| compound | symmetry | case | theory | remark | calculated electronic band gap [eV] | measured |
|---|---|---|---|---|---|---|
| tetragonal TlNb$_{4}$O$_{5}$F | P4/mmm | - | WC | - | 0.00 | - |
| manganese aluminum boride MAB phase | - | ferromagnetic order | DFT (r2SCAN) | - | 0.00 | Mn2AlB2 (Cmmm): band gap = 0 eV (metallic, no gap) |
| Fe9Pt2Ni | P4/mmm | - | DFT (PBEsol) | - | 0.00 | - |
| MgZnO2 | P3m1 | - | HSE03 | - | 3.06 | Mg0.5Zn0.5O (alloy): band gap = 4.5 eV (film, metastable solid solution) |
| Fe3Cu3Se4 | Cm | - | revTPSS | - | 0.00 | - |
| SrSi2 | P4332 | - | hybrid DFT (HSE06) | doubtful: the step to a band edge, which was taken from another method's bands, may not hold here | 0.00 | band gap = 0.04 eV (infrared optical conductivity) |
| monoclinic Ge$_{4}$SSe$_{2}$Te | Pm | strained +3.38% in shear between [100] and [010] | HSE06@PBE | - | 0.99 | - |
| CuTe | - | sheet, +1% biaxial strain in its plane | PBE+D3 | - | 0.00 | - |
| tetragonal HfZrS$_{4}$ | P$\bar{4}$m2 | - | GLLB-SC | - | 1.76 | - |
| A-type yttrium(III) oxide | - | under biaxial strain of +3% in the (11$\bar{2}$0) plane | PBE0@PBE | - | 6.65 | unstrained Y2O3 (bixbyite, Ia-3): band gap = 5.5 eV |
| trigonal AuSbAsCl | P3m1 | - | PBE+D3(BJ) | - | 0.00 | - |
| K2PtSeS | Pmmm | - | GLLB-SC | - | 2.08 | - |
| trigonal HfSi$_{5}$C$_{6}$ | P3m1 | - | DFT (PBE) | - | 1.02 | - |
| monoclinic In$_{2}$GaAlO$_{6}$ | Cm | - | DFT (PBE) | - | 1.96 | - |
| cubic NaSbF$_{6}$ (sodium hexafluoroantimonate(V)) | Fm$\bar{3}$m | ε = +1.6% along [110], all other strain components zero | DFT (r2SCAN) | - | 5.81 | - |
| rhombohedral Al$_{2}$PSb | R3m | under biaxial strain of +0.8% in the (0001) plane | hybrid DFT (HSE06) | - | 1.07 | - |
| Ba2TiSnO6 | P4/mmm | -1.5% biaxial strain in the (001) plane | hybrid DFT (HSE06) | - | 3.74 | - |
| CdSn3O4 | P4mm | - | DFT (r2SCAN) | - | 0.73 | - |
| CuCl | Fm-3m | - | GW (G₀W₀@PBE) | - | 1.22 | CuCl (F-43m): band gap = 3.3 eV (at the zone centre) |
| Li2HfO3 | C2/m | +1% biaxial strain in the (001) plane | HSE06@PBE | - | 5.96 | - |
| L12 MnPt$_{3}$ | Pm$\bar{3}$m | ISPIN = 1 | DFT (r2SCAN) | - | 0.00 | - |
| gamma-HMnO2 | P21/c | at 16 GPa | hybrid DFT (HSE06) | - | 2.79 | - |
| D023 ZrAl3 | I4/mmm | +3% biaxial strain in the (001) plane | DFT (PBE) | - | 0.00 | unstrained ZrAl3 (tetragonal, I4/mmm): band gap = 0 eV (a metal, no gap) |
| Bi4Ti3O12 | C2/m | - | optB88-vdW | - | 1.74 | Bi4Ti3O12 (orthorhombic layered perovskite (Aurivillius), Aea2): band gap = 3.33 eV (powder, UV-vis diffuse reflectance spectroscopy) |
| rhombohedral SnPbSeTe | R3m | - | rev-vdW-DF2 | - | 0.17 | - |
| villiaumite (sodium fluoride) | - | under biaxial strain of -2% in the (111) plane | DFT (r2SCAN) | - | 7.07 | unstrained NaF (Fm-3m): band gap = 11.5 eV |
| tetragonal MnFePt$_{3}$Ni$_{3}$ | P$\bar{4}$m2 | +3% biaxial (001) strain at constant perpendicular cell length | DFT (PBE) | - | 0.00 | - |
| B20 cobalt monosilicide | - | -3% strain applied along the [001] axis | DFT (PBE) | - | 0.00 | - |
| marcasite-type ruthenium diphosphide | Pnnm | +3% biaxial (100) strain at constant perpendicular cell length | HSE06@PBE | - | 1.06 | unstrained RuP2 (Pnnm): optical gap = 0.8 eV (298 K) |
| NiMoP2 | P63/mmc | -1.2% uniaxial strain along [0001] | DFT-LDA | - | 0.00 | - |
| trigonal Cd$_{2}$HgSe$_{3}$ | P3m1 | - | B3LYP | - | 0.99 | - |
| orthorhombic HfZr$_{2}$NbO$_{8}$ | Pmm2 | under biaxial strain of +2.4% in the (001) plane | DFT (PBE) | - | 0.00 | - |